Calculated properties

1. Bi6 Br4 O6 Te1 (space group I4/mmm): Meep, on r2SCAN with the gap of HSE06 extinction ratio of the wire grid at 248 nm 57.0 dB, transmittance of the wire-grid polariser at a wavelength of 248 nm 40 %
2. Zn3Si2O7 (space group C2221): DFT (r2SCAN) rigidity modulus 36 GPa, elastic modulus 96 GPa
3. Ca7 O39 Si16 (space group R3): DFT-PBEsol bulk modulus B0 63 GPa
4. Pt1 S1 Si1 (space group P213): r2SCAN+D4 density 8.73 g/cm3, energy relative to competing phases 36 meV per atom
5. Mg4 N12 Te1 V6 (space group I-43m): DFT (r2SCAN) E_form -1.00 eV atom⁻¹
6. B1 Co2 Ni1 (space group Pnma), (100) face: DFT (r2SCAN) surface formation energy 2.74 J/m2
7. ErMg2Hg3 (space group P-3m1): DFT (LDA) mean atomic volume 20.5 Å³ per atom
8. O12 Pb1 Sn5 (space group Cmmm), wavelength: 355, thickness: 2000, diameter: 50, bias: 3, gap: HSE06, bands: semilocal, shift: 0.6: HSE06, with r2SCAN's spin-orbit correction and a shift set by hand (remark: with an input set by hand) calculated photodiode band gap 2.85 eV
9. In5 La3 O12 (space group Ia-3d), wavelength: 213, thickness: 1200, diameter: 40, bias: 3, gap: HSE06, bands: semilocal, shift: 0.72: AMSET (on r2SCAN's bands) (remark: with an input set by hand) photodiode electron mobility μn 100.3 cm²/(V s), hole mobility in the photodiode 2.8 cm²/(V s)
10. calcite (calcium carbonate): DD-r2SCANH calculated energy band gap 9.66 eV
11. divanadium pentoxide (V2O5) (space group Pnma): hybrid DFT (HSE06) calculated direct gap Eg^dir 3.73 eV [experiment: V2O5 (Pmmn): smallest direct gap 2.3 eV (powder, diffuse reflectance)]
12. Sb2 Sn1 (space group Cmmm): r2SCAN+rVV10 majority-minus-minority spin polarisation of the current 0.00 %, √⟨v_F²⟩ 14.83 10⁵ m/s, min. plasma freq. over all directions 9.85 eV, ρλ figure of merit 7.6 10⁻¹⁶ Ω m², minimum ρλ over the transport axes 7.3 10⁻¹⁶ Ω m², resistivity–mean free path product along the least favorable axis 7.8 10⁻¹⁶ Ω m²
13. Ca1 Pd3 Se4 (space group Pm-3n): DFT (r2SCAN) r2SCAN full-QHA average linear CTE at 300 K 9.7 ppm/K, fraction of the positive contribution to thermal expansion canceled by modes with negative Grüneisen parameters at 300 K (r2SCAN) 7 %, estimated high-temperature product of volumetric thermal expansion coefficient and isothermal bulk modulus (r2SCAN) 2.49 MPa/K
14. Cd2Re2O7 (space group Fd-3m): DFT (r2SCAN) density 8.79 g/cm3, energy relative to competing phases -2 meV per atom, E_coh per atom 4.92 eV atom⁻¹, DOS at EF 0.23 per eV per atom [experiment: density 8.82 g/cm³ (pyrochlore, single crystal, pycnometry)]
15. MoSi2-type FeAl2 (space group I4/mmm): DFT (r2SCAN) density 4.81 g/cm3, energy relative to competing phases -21 meV per atom, E_coh per atom 4.21 eV atom⁻¹, DOS at EF 0.01 per eV per atom
16. AgBr2 (space group P4/nmm): r2SCAN, from the optical spectrum plasma frequency of the conduction electrons 4.98 eV
17. Al1 Li2 Mg12 O16 Sc1 (space group R-3m): r2SCAN+rVV10 E_form -3.04 eV atom⁻¹
18. Co3Sn3Ge3IrTe6 (space group R-3), temperature: 300, bands: hse06, carriers: electrons, doping: 19: phonons at Γ and the response to a field (r2SCAN) relative permittivity εr (static, AMSET input) 29.1, effective polar optical phonon energy 24 meV
19. B1 Be1 Nd2 O2 (space group Immm): DFT (r2SCAN) mean atomic volume 15.1 Å³ per atom
20. Ba1 La1 O6 Sc1 Ta1 (space group F-43m): DFT (r2SCAN) √⟨v_F²⟩ 3.61 10⁵ m/s, intraband plasma frequency for a-axis polarisation 2.88 eV, plasma frequency along the b axis 2.88 eV, unscreened plasma frequency along c 2.88 eV
21. Ge2 O6 Pd1 (space group P-31m): hybrid DFT (HSE06) calculated energy band gap 1.87 eV
22. As1 Au2 Sb1 Te2 (space group P21/c), temperature: 600, bands: hse06, carriers: electrons, doping: 19: phonons at Γ and the response to a field (r2SCAN+rVV10) relative permittivity εr (static, AMSET input) 36.7, effective polar optical phonon energy 14 meV
23. Cu3 O11 Ta3 Ti1 (space group Cc): DFT (r2SCAN) E_form -2.43 eV atom⁻¹
24. Bi1 Pd3 Te1 (space group R3): anisotropic Eliashberg theory in r2SCAN superconducting transition temperature from anisotropic Eliashberg theory with the r2SCAN functional 0.7 K
25. Ga1 Li1 O6 Ti2 (space group Cm): DFT-PBEsol (remark: without LO-TO splitting) highest optical phonon frequency at Γ 733 cm^-1
26. O7 Pb2 Ru2 (space group Ima2): hybrid DFT (HSE06) calculated direct gap Eg^dir 0.26 eV
27. palladium monohydride (PdH) (space group Pbam): r2SCAN with the coupling to phonons γ (r2SCAN) 1.33 mJ/(mol K²)
28. Fe1 O9 Re1 Sr3 V1 (space group P63mc): DFT (r2SCAN) energy width of the hyperbolic regime 0.00 eV, metric chroma (C*) 4, perceptual lightness L* 46, CIE a* -4, b* component in CIE L*a*b* color space 1, plasma energy (minimum over polarisation directions) 0.11 eV
29. S1 Te9 (space group P3121), temperature: 300: r2SCAN+rVV10 direction-averaged phonon thermal conductivity of the isotopically pure crystal at 300 K from the Boltzmann transport equation with r2SCAN 1.07 W/m·K, proportion of heat-carrying phonon scattering due to four-phonon interactions in an r2SCAN BTE calculation at 300 K 8.0 %, κ-weighted median phonon MFP (r2SCAN, BTE, 300 K) 20.5 nm
30. Ga1 Ge2 Sb1 Te6 (space group P312): strained cells' stresses (r2SCAN+rVV10) longitudinal modulus CL as entered in AMSET 45 GPa
31. LaNb7O19 (space group P321): r2SCANh E_form -3.03 eV atom⁻¹
32. silver(I) dicyanamide (AgC2N3) (space group P21/m): DD-r2SCANH with spin-orbit coupling calculated energy band gap 4.92 eV